Calculated properties

## Au7Pt in Fm-3m, No. 225
PBEsol results
volume per atom: 16.7 Å^3/atom

## TiMo5AlAg in Pmm2, No. 25
r2SCAN results
volume per atom: 15.6 Å^3/atom

## rocksalt gallium nitride in Fm-3m, No. 225
PBEsol results
volume per atom: 9.4 Å^3/atom
measured: GaN (P63mc): volume 11.52 Å³/atom (diffraction)

## L11 CuNi
EAM (force field) results
volume per atom: 11.3 Å^3/atom

## BaSrTe2 in R-3m, No. 166, [11-20] axis strained uniaxially by +1.5%
r2SCAN results
volume per atom: 41.1 Å^3/atom

## CuCdGaS3 in Cm, +3% biaxial strain in the (001) plane
r2SCAN results
volume per atom: 21.2 Å^3/atom

## CaMg2Se3 in Immm, No. 71
PET-MAD-S 1.6 (machine-learned potential) results
volume per atom: 22.5 Å^3/atom

## NiTaO4 in I-4m2, No. 119
HSE06 results
remark: doubtful: a missing or small moment may come from starting with too little spin, or none
volume per atom: 11.4 Å^3/atom

## Hf2Zr2O in P4/mmm
SevenNet-0 (machine-learned potential) results
volume per atom: 18.3 Å^3/atom

## Fr2PdH6 in Fm-3m, at 2 GPa
r2SCAN results
volume per atom: 19.1 Å^3/atom

## Cu2TlAlS4 in I-4, No. 82
SevenNet-l3i5 (machine-learned potential) results
volume per atom: 20.7 Å^3/atom

## WTiMo2S8 in P-6m2, No. 187
rev-vdW-DF2 results
volume per atom: 18.3 Å^3/atom

## CrGa2Te4 in P-3m1, No. 164
r2SCAN+rVV10 results
volume per atom: 29.5 Å^3/atom

## ScRhPt2 in P4/mmm, No. 123
LDA results
volume per atom: 14.8 Å^3/atom

## TiZnBi in I4/mmm, No. 139
HISS+SOC results
volume per atom: 20.2 Å^3/atom

## MgZnS2 in P-4m2, No. 115
OFR2 results
volume per atom: 20.8 Å^3/atom

## Cd2ZnS3 in P63mc, No. 186
r2SCAN results
volume per atom: 23.4 Å^3/atom

## La3YO in Pm-3m, No. 221, under 1.5 GPa
HSE06 results
volume per atom: 27.3 Å^3/atom

## LaY2LuO6 in P3m1, No. 156, (0001) plane strained biaxially by -1%
MACE-MPA-0 (machine-learned potential) results
volume per atom: 14.1 Å^3/atom

## MoWS4 in P-6m2, No. 187
GFN1-xTB (tight binding) results
remark: doubtful: it relaxed to a cell whose proportions differ from the given one's by over 8%
volume per atom: 17.3 Å^3/atom

## MgTi2Ta in Cmmm, No. 65
PBEsol results
volume per atom: 18.0 Å^3/atom

## Sc2AlN in P63/mmc, No. 194
r2SCAN results
volume per atom: 16.1 Å^3/atom

## Ru2FePd5 in I4/mmm, No. 139
PBEsol results
remark: not the ground state
volume per atom: 13.9 Å^3/atom

## TaNb2Se6H3 in Cm
r2SCAN+D3(BJ) results
volume per atom: 16.8 Å^3/atom